Computed values

formula  symmetry  system  functional  remark  result  observed
Al6CuPt2  I4/mmm, No. 139  biaxially strained by +0.75% in the (001) plane  r²SCAN+SOC  -  density of states within about 0.2 eV of the Fermi energy 0.348 states/eV per atom; energy relative to the unstrained structure 1.083 meV per atom; mean in-plane stress (negative in compression) 1.290 GPa  -
Mo2TaTi  Imm2, No. 44  (100) in-plane biaxial strain of +3%, no out-of-plane cell relaxation  GGA-PBEsol  -  average nearest-neighbor distance 2.738 Å; minimum first-shell coordination distance d_min of Mo 2.693 Å; longest Mo bond length in the first coordination shell 2.833 Å  -
NiMo  P4/mmm, No. 123  biaxially strained by +1.6% in the (001) plane  r2SCAN meta-GGA  -  strain perpendicular to the (001) plane -1.744 %  -
SnZrS2Se2  C2, No. 5  ε_[010] = +3%, uniaxial  GGA-PBE  -  energy relative to the unstrained structure 0.974 meV per atom; σ_uniaxial (tensile > 0) 0.299 GPa  -
In5N2P3  Cm, No. 8  biaxially strained by -3% in the (11-20) plane  GGA-PBEsol  -  density of states within about 0.2 eV of the Fermi energy 0.072 states/eV per atom; energy relative to the unstrained structure 17.81 meV per atom; mean in-plane stress (negative in compression) -4.595 GPa  -
SnIn2CuAu4  Pmm2, No. 25  at a pressure of 8 GPa  PBE+D3(BJ)  -  density of states within about 0.2 eV of the Fermi energy 0.340 states/eV per atom  -
Ni5Pd4Fe2Mn  Pmm2, No. 25  biaxially strained by -2% in the (001) plane  GGA-PBEsol  -  computed electronic band gap 0.0 eV  -
TaYO4  P-4m2, No. 115  -  GGA-PBE  doubtful: it includes the strain energy of another functional's geometry  heat of formation -3.1 eV/atom  TaYO4 (M' monoclinic, P2/c): formation enthalpy = -2067 kJ/mol (powder, 298 K, oxide melt solution calorimetry with literature oxide enthalpies)
Pb3CaI8  -  sheet, in-plane εxx = εyy = +3%  HSE06@PBE  -  ionization potential 7.1 eV  -
Sn2AlCuP4  I-4, No. 82  -  PET-MAD-S 1.6 (machine-learned potential)  -  heat of formation -0.3 eV/atom  -
Re2SSe3  Cm  -  rev-vdW-DF2  -  ρ_calc 8.721 g cm⁻³; average nearest-neighbor distance 2.445 Å; lattice parameter a 14.06 Å; b-axis length 3.234 Å; cell length c 5.904 Å; ∠(a, c) of the conventional cell 114.5 deg  -
PbSr3F8  Pm-3m, No. 221  -  rSCAN  doubtful: it includes the strain energy of another functional's geometry  heat of formation -3.8 eV/atom  -
GeSb2S4  -  sheet, using the GeSb2Se4 cell parameters  DFT-LDA  doubtful  electron work function 5.4 eV  -
Cd8S5Se3  P3m1, No. 156  -  GGA-PBEsol  -  mean atomic volume 26 Å^3/atom  -
Ga3In2N5  C2, No. 5  ε_[010] = -2%, uniaxial  GFN1-xTB (tight binding)  -  energy relative to the unstrained structure 1.418 meV per atom; σ_uniaxial (tensile > 0) -1.572 GPa  -
Cu3Co3Fe2  P4mm, No. 99  -  SevenNet-0 (machine-learned potential)  -  mean atomic volume 11 Å^3/atom  -
AlLu2N3  P-3m1, No. 164  at a pressure of 3 GPa  GGA-PBE  -  lattice parameter a 3.226 Å; cell length c 7.804 Å; ρ_calc 9.892 g cm⁻³; average nearest-neighbor distance 2.248 Å; mean distance d_avg of the 6 nearest atoms from the Lu site 2.327 Å  -
Cd2AsCl  P3m1  at 6 GPa  PET-OMat-S (machine-learned potential)  without LO-TO splitting  highest phonon wavenumber at q = 0 (without LO–TO splitting) 229 cm^-1  -
Ge3SiC4  P3m1, No. 156  -  PBE+D3(BJ)  -  lattice parameter a 3.197 Å; cell length c 14.48 Å; ρ_calc 3.809 g cm⁻³; average nearest-neighbor distance 1.846 Å  -
Sn2SiGeTe8  Pmmm  -  TPSS  -  density of states within about 0.4 eV of the Fermi energy 0.725 states/eV per atom  -
WS3  Pm-3m, No. 221  -  r2SCAN meta-GGA  -  electronic density of states at the Fermi level N(EF) 0.610 states/eV per atom  -
Al2Ni9Nb  P4/mmm, No. 123  ε_[100] = +1.5%, uniaxial  optB88-vdW  doubtful  density of states within about 0.4 eV of the Fermi energy 0.534 states/eV per atom  -
PdPtSi2  Pmc21, No. 26  biaxially strained by +1.2% in the (010) plane  GGA-PBE  -  longest Pd bond length in the first coordination shell 2.937 Å; strain perpendicular to the (010) plane -1.167 %  -
HfWCSi  R3m, No. 160  -  r²SCAN+rVV10  -  computed electronic band gap 0.0 eV  -
GaInSc2O6  R3, No. 146  biaxially strained by +0.5% in the (0001) plane  MACE-MPA-0 (machine-learned potential)  -  energy relative to the unstrained structure 0.612 meV per atom; mean in-plane stress (negative in compression) 1.652 GPa  -
Zn2CdMgO4  R3m, No. 160  biaxially strained by +0.75% in the (0001) plane  SevenNet-0 (machine-learned potential)  -  energy relative to the unstrained structure 0.870 meV per atom; mean in-plane stress (negative in compression) 1.373 GPa  -
Zn3CaO4  Amm2, No. 38  -  GGA-PBEsol  -  mean atomic volume 14 Å^3/atom  -
Ga3B3N4P2  P3m1, No. 156  at a pressure of 4.5 GPa  rev-vdW-DF2  -  computed electronic band gap 0.0 eV  -
TeSe3  P4/mmm, No. 123  ε_[001] = +1.6%, uniaxial  GGA-PBEsol  -  lowest ω_opt(Γ) (< 0 if imaginary) 58.15 cm^-1  -
zinc-blende AlN  -  -  HSE06@PBE  -  computed minimum direct band gap 5.509 eV  AlN (F-43m): smallest direct gap = 5.93 eV (film, spectroscopic ellipsometry)
Ga6NP3Sb2  P3m1, No. 156  -  GGA-PBE  -  mean atomic volume 22 Å^3/atom  -
VSiC2  P63mc, No. 186  -  PET-OMat-S (machine-learned potential)  -  mean atomic volume 11 Å^3/atom  -